[GGA-PBEsol] Li4H8O4IBr2Cl [Pm]: cell volume per atom = 13 Å³/atom
[PET-OMAD-S (machine-learned potential)] monoclinic ordered Al1.5Ga0.5O3 [Cm, #8]: cell volume per atom = 10 Å³/atom
[GGA-PBE] monoclinic KYC4 [C2/m, #12]: ΔEf = 0.1 eV/atom
[GGA-PBEsol] (001)-oriented lacunar spinel GaTa4Se8 surface, 15.5 Å thick film: average nearest-neighbour interatomic distance = 2.484 Å, film thickness (nucleus to nucleus) = 13.34 Å, shortest interatomic distance d_min = 2.437 Å
[SevenNet-l3i5+D3(BJ) (machine-learned potential)] monoclinic In6Se5S [Cm, #8]: incompressibility = 29 GPa
[PW91] (001)-oriented monoclinic Au2Cu3 surface [C2/m, #12], 11.1 Å thick film: vacuum work function = 4.5 eV
[GGA-PBEsol] (010)-oriented monoclinic InAl2GaAs3Sb surface [Cm, #8], 4.2 Å thick film: valence band maximum below the vacuum level = 5.3 eV
[HSE] HfSn2S3Se3, sheet: calculated bandgap energy = 1.3 eV
[GGA-PBE] alpha-Si3N4, substitutional O on the N site (site 2 of 4), substitution level 1/16: calculated widest band gap in the vicinity of the Fermi level = 4.118 eV, calculated HOMO-LUMO energy gap ΔEHL = 0.000 eV; vs expt.: undoped Si3N4 (P31c): optical gap = 5.6 eV (powder, diffuse reflectance edge)
[r²SCAN] trigonal Ba2SrSn3O9 [P-3m1, #164]: calculated bandgap energy = 1.7 eV
[vdW-DF-C09] CoTe2 [P-3m1], sheet, 1 layer: DOS within ~0.2 eV of EF = 0.713 states/eV per atom
[MACE-MPA-0 (machine-learned potential)] TiCuAl4 [Cmmm], neutral Al vacancy (site 3 of 5), 24-atom cell, from the pure elements: ΔEf = 0.9 eV
[PBE+D3(BJ)] BiTaS4 [Cm]: average layer spacing d_avg = 5.808 Å
[rigid-ion Morse (force field)] cubic Ba3SrZr4O12 [Im-3m, #229] (remark: doubtful: the cell and its end members may not have kept one structure): mixing enthalpy with respect to Pm-3m BaZrO3 and Pm-3m SrZrO3 = 0.069 meV/atom
[r²SCAN] (010)-oriented monoclinic Pt2AgCu4Al3 surface [Cm, #8], 4.2 Å thick film: vacuum work function = 4.6 eV
[SevenNet-0 (machine-learned potential)] orthorhombic PNbO4 [Pna21, #33]: cell volume per atom = 14 Å³/atom
[PBE+D3(BJ)] hexagonal TiMoS4 [P-6m2, #187], substitutional N on the S site (next to 3 Ti), substitution level 1/16 (remark: doubtful: the average over energy may be far from the value at the Fermi level itself, and can even change the other way): DOS within ~0.4 eV of EF = 0.194 states/eV per atom
[r²SCAN] triclinic AlIn5P2As3Sb [P1, #1]: hole effective mass (harmonic mean over directions) = 0.140 mₑ, mixing enthalpy with respect to Cm Al6P2As3Sb and Cm In6P2As3Sb = -4.175 meV/atom
[GGA-PBE] cubic Mn3Ge [Pm-3m, #221]: DOS within ~0.2 eV of EF = 1.069 states/eV per atom, average Fermi velocity = 1.911 10⁵ m/s, spin polarization near the Fermi level = 59.26 %, maximum local spin moment = 1.685 μB; vs expt.: Mn3Ge (hexagonal, P63/mmc): ordered moment = 2 μB (for Mn, neutron diffraction)
[GGA-PBE] diamond cubic Si, neutral interstitial H atom, 32-atom simulation cell, with respect to the elemental phases: ΔEf = 1.5 eV
[GGA-PBEsol] CdZnS2 [P3m1]: unit-cell parameter a = 3.937 Å, unit-cell parameter c = 6.531 Å
[r²SCAN] (11-20)-oriented trigonal H2Cd2O2BrCl surface [P3m1, #156], 3.7 Å thick film (remark: doubtful: it includes the strain energy of another functional's geometry): γ_surf = 0.3 J m-2
[LDA] AlGaSb2 [P-4m2]: θD from elastic constants = 274.8 K
[GGA-PBEsol] trigonal AuCdSn2 [P-3m1, #164]: cell volume per atom = 25 Å³/atom